Simulation summary

formula  space group  case  theory  volume [Å³/atom]  experimental value
KNaGa2Te4  C2/c  -  r2SCAN+rVV10  32.9  -
Ba2InAlO5  Imma  -  DFT-HSE06  15.2  Ba2InAlO5 (P63/mmc): volume 15.78 Å³/atom (diffraction)
La3CBi  P4/mbm  no spin  r2SCAN+rVV10  28.1  -
LiAlSiTeSe3  #1  -  r2SCAN+rVV10  25.5  -
Sc6Rh16Si7  Fm-3m  -  DFT-r2SCAN  14.7  -
RbScTeSe  #160  -  r2SCAN+rVV10  30.2  -
ScZr17Cu6Ga2Si28S3  Amm2  -  DFT (LDA)  15.8  -
zinc-blende ZnS  F-43m  -  DFT-r2SCAN  19.6  volume 20.51 Å³/atom (diffraction)
Mg6Cd6Sn12P23I  #1  -  HSEsol  25.1  -
Ca2ZnN2  #139  -  r2SCAN+rVV10  15.8  volume 16.26 Å³/atom (diffraction)
Ba6AgS5  #164  -  DFT-PBEsol  32.6  -
Ge2Se3S  #3  -  DFT-r2SCAN  26.6  -